Calculated properties

Q: What does DFT-PBEsol give for HgAlAsSe (space group R3m)?
A: The formation energy from the elements is -0.34 eV per atom.

Task: estimate the DFT-PBEsol result for CaCu4Zn2 (space group I4/mmm).
Answer: volume 14.3 A^3/atom

Q: What does DFT-PBEsol give for Ba3Sr2N2S2 (space group Cm)?
A: The Hill shear modulus is 16.42 GPa, the isotropic Young's modulus in the Voigt–Reuss–Hill (VRH) scheme is 43.63 GPa, the highest phonon frequency at q = 0 for the cell used in the calculation is 347.4 cm⁻¹, the Sr5N2S2–Ba5N2S2 mixing energy (C2/m endmembers as reference) is 13.16 meV atom⁻¹, the VRH Poisson's ratio is 0.329 and the vL (polycrystal) is 3.740 km/s.

Q: What does DFT-HSE06 give for LaIr (space group R-3m)?
A: The min. optical phonon freq. at Γ (imag. as negative) is 57.09 cm⁻¹.

Q: What does DFT-r2SCAN give for BaCa8P6 (space group R-3)?
A: The formation energy from the elements is -1.31 eV per atom.

Task: estimate the DFT-r2SCAN result for Heusler NbRu2Al (+0.5% [111] uniaxial strain).
Answer: unit-cell edge length a 6.159 Å, crystal density 9.156 g/cm^3, mean distance to the closest neighbouring atom 2.663 Å, minimum first-shell coordination distance d_min of Al 2.663 Å, maximum first-shell bond length around aluminum 2.679 Å and strain averaged over the two transverse directions -0.138 %
As measured, unstrained NbRu2Al (Fm-3m) has a = 6.135 Å (diffraction).

Task: estimate the DFT-HSE06 result for ZrPtPdIn (space group F-43m).
Answer: compression modulus 165 GPa

Q: What does DFT-HSE06 give for MgCd3S3Te (space group Pmn21)?
A: The crystal density is 4.500 g/cm^3, the mean distance to the closest neighbouring atom is 2.536 Å, the unit-cell edge length a is 8.478 Å, the cell length b is 7.378 Å, the unit-cell parameter c is 6.905 Å and the ⟨dNN⟩ (Cd site, 4-fold coordination) is 2.624 Å.

Q: What does DFT (LDA) give for H2AlBr5 (space group P1)?
A: The formation energy from the elements is -0.95 eV per atom.

Task: estimate the DFT-r2SCAN result for YTiB4 (space group Pmmm) (superlattice with a 1 + 1 repeat).
Answer: formation energy from the elements -0.78 eV per atom

Q: What does evGW0@r2SCAN give for AlNbO4 (space group P2/c) (+2% biaxial strain in the (100) plane)?
A: The calculated Eg (direct) is 5.228 eV.

Task: estimate the DFT-HSE06 result for TaZrCGe (space group P-6m2).
Answer: calculated electronic band gap 0.00 eV